* cubic InN, +2% uniaxial strain parallel to [111]: SCAN volume 16 Å³/atom; vs measured: unstrained InN (P63mc): volume 15.39 Å³/atom (diffraction)
* SbSI (Pnma), relaxed from Pna2_1: PBE+D3(BJ) energy relative to the Pnma structure 0.00 meV/atom